In the lab, CoSi (P213) shows a highest zone-centre phonon of 420 cm⁻¹ (single crystal, infrared reflectivity). When B20 cobalt monosilicide (P2<sub>1</sub>3) is calculated with r2SCAN meta-GGA (remark: without LO-TO splitting), the maximum zone-center phonon frequency (no LO-TO splitting) is 446 cm-1.

When MgCd<sub>2</sub>HgSe<sub>4</sub> (Pmm2) ([010] axis strained uniaxially by -3%) is calculated with HSE06@PBE, the calculated direct band gap is 1.213 eV.

When MnBr2 (P-3m1) is measured, the band gap is 4.4 eV (film, 1 layer, 1.7 K, scanning tunnelling spectroscopy). We ran HSEsol on manganese bromide (C2/m) ((001)-plane biaxial strain: +1.6%, cell clamped out of plane) and found that its calculated energy band gap is 4.4 eV.

In the lab, Cr2O3 (R-3c) shows an ordered moment of 2.8 μB (for Cr, 4.2 K). In the lab, Cr2O3 (corundum, R-3c) shows a smallest direct gap of 3.2 eV (film, 300 K, UV-Vis-IR absorption). We ran HSE06 hybrid DFT on alpha-chromium(III) oxide and found that its calculated direct band gap is 4.516 eV and its maximum local spin moment is 2.835 μB.

When SnSiSe<sub>4</sub> (P-3m1) is calculated with MACE-MPA-0 (machine-learned potential), the average volume per atom is 46 Å³ per atom.

We ran rigid-ion Morse (force field) on Mg<sub>5</sub>Zn<sub>2</sub>O<sub>7</sub> (C2/m) ([010] axis strained uniaxially by +1.5%) and found that its total energy per atom referenced to zero strain is 1.471 meV/atom and its uniaxial tensile stress (negative in compression) is 3.263 GPa.

When CrPtTe4 (P-3m1) is calculated with SCAN, the magnetization M is 0.5 μB/atom.

As measured, Ti (P63/mmc) has a longitudinal speed of sound of 6070 m/s (298 K) and a transverse speed of sound of 3.12 km/s. As measured, Ti (α, hcp, P63/mmc) has a Debye temperature of 426 K. We ran EAM (force field) on titanium (Fm-3m) and found that its polycrystalline longitudinal sound velocity is 6.132 km s⁻¹, its transverse sound velocity v<sub>t</sub> of the polycrystalline aggregate is 3.233 km s⁻¹ and its Θ<sub>D</sub> (elastic) is 411.8 K.

We ran PET-OMat-S (machine-learned potential) on Zr2TaCo3 (Cm) and found that its average volume per atom is 16 Å³ per atom.

When B2NP (P3m1) (+1% biaxial strain in the (11-20) plane) is calculated with DFT (PBE), the unit-cell parameter a is 2.916 Å, the length of lattice vector c is 4.920 Å, the mass density is 3.072 g/cm3, the ⟨d<sub>NN</sub>⟩ is 1.706 Å, the d<sub>min</sub>(P–first shell) is 1.858 Å and the maximum first-shell P–neighbour separation r<sub>max</sub> is 2.001 Å.

In experiments on KO3Br (R3m), a = 6.01, c = 8.162 Å (295 K, powder X-ray diffraction) and the density is 3270 kg/m³ (291 K). When KO<sub>3</sub>Br (R3m) is calculated with DFT (PBE), the unit-cell parameter a is 6.049 Å, the length of lattice vector c is 8.788 Å, the mass density is 2.988 g/cm3 and the ⟨d<sub>NN</sub>⟩ is 1.930 Å.

Experiment gives CdGa2O4 (Fd-3m) a band gap of 3.5 eV (powder, diffuse reflectance). We ran WC on spinel cadmium gallate (Fd-3m) and found that its calculated energy band gap is 1.7 eV.

We ran SevenNet-l3i5 (machine-learned potential) on PbSn<sub>4</sub>S<sub>5</sub> (I4/mmm) and found that its average volume per atom is 25 Å³ per atom.

When lithium hydrogen sulfide (Pmc2<sub>1</sub>) (under uniaxial strain of -3% in the [010] direction, other dimensions fixed) is calculated with MACE-MPA-0 (machine-learned potential), the total energy per atom referenced to zero strain is 2.032 meV/atom and the uniaxial tensile stress (negative in compression) is -1.407 GPa.

Experimentally, GeO2 (P42/mnm) has a bulk modulus of 257.6 GPa (rutile, ultrasonics). We ran PBE+D3 on rutile germania and found that its bulk elastic modulus is 186 GPa.

When MoGeNi (I4mm) is calculated with MACE-MPA-0 (machine-learned potential), the ΔH<sub>f</sub> is 0.0 eV per atom.